At the r2SCAN level, LiF (lithium fluoride) shows a computed minimum vertical gap between the valence and conduction bands of 10.33 eV. Experimentally, it has a band gap of 13.7 eV (single crystal, optical absorption). At the linear response in PBEsol level, Sc2GeB2 in Cmmm shows an electron-phonon coupling parameter λel-ph of 0.40. According to PBE, NbV6Sb in No. 25 has a magnetic moment of 0.00 μ_B/atom. At the r2SCAN+U level, Cs2NaAlBr6 in No. 225 shows a magnetic moment of 0.00 μ_B/atom. At the r2SCAN+rVV10 level, ZnTe (zinc telluride) shows a conduction-band density of states effective mass of 0.12 m0, a m*e along the lightest axis of 0.12 m0, a m*e along the heaviest axis of 0.12 m0, a splitting between the lowest and next conduction bands at the conduction band minimum of 2.93 eV, a valence-band DOS effective mass of 1.52 m0 and a hole effective mass in the lightest direction of 0.49 m0. In the lab, it shows an electron mass of 0.122 m_e (cubic) and a hole mass of 0.6 m_e (zinc blende, single value). According to r2SCAN+rVV10, Cs2MgH4 in No. 12 has a magnetic moment of 0.00 μ_B/atom. At the r2SCAN level, MgGa2S4 (magnesium thiogallate) in No. 82 shows a volume of 22.2 Å^3/atom. Measurements on MgGa2S4 (C2/c) find a volume of 20.81 Å³/atom (diffraction). According to an independent-particle absorption spectrum (r2SCAN+rVV10, shifted to G0W0's gap), NaNbTe2 in No. 187 (remark: on G0W0's gap) has a Δn(1064 nm) of 1.833 and a real part of the complex refractive index at 1064 nm of 4.64. According to r2SCAN, Be3SiAs2Se2 in P-4m2 has a magnetic moment of 0.00 μ_B/atom. According to r2SCAN+rVV10, KRu2As2 in No. 139 has a net transport spin polarization along the majority-spin direction of 0.0 %, a r.m.s. velocity on the Fermi surface of 4.69 10⁵ m/s, a smallest principal value of the plasma frequency tensor of 2.16 eV, a resistivity–MFP product of 18.0 10⁻¹⁶ Ω m², a ρλ along the best axis of 13.7 10⁻¹⁶ Ω m² and a ρ × λ (worst-case axis) of 49.3 10⁻¹⁶ Ω m². According to r2SCAN, Ti4Tc in No. 63 has a formation enthalpy of -0.25 eV per atom. At the r2SCAN level, Li10Sc3TeBr17 in No. 1 shows an ε∞ of 3.58, a min. optical phonon freq. of 44 cm⁻¹, a highest Γ-point phonon frequency including LO–TO splitting of 339 cm⁻¹, a maximum refractive index n over all polarization directions of 1.92 and a largest principal Born effective charge of Sc of 4.21 e. At the r2SCAN+rVV10 level, La2AcIn in No. 63 shows a formation enthalpy of -0.35 eV per atom. At the r2SCAN+rVV10 level, ZrAs2 (zirconium diarsenide) in No. 62 shows a formation enthalpy of -0.99 eV per atom. According to r2SCAN, Lu3SnC in Pm-3m has a ρ of 10.31 g/cm³, an energy relative to competing phases of -127 meV atom⁻¹, a crystal binding energy relative to isolated atoms of 5.54 eV per atom and a total density of states (TDOS) at EF of 0.40 per eV per atom. According to r2SCAN, of the electrons alone, at long wavelengths, CsBS2 in No. 140 has an optical anisotropy Δn of 0.189 and a real part of the refractive index of 1.722.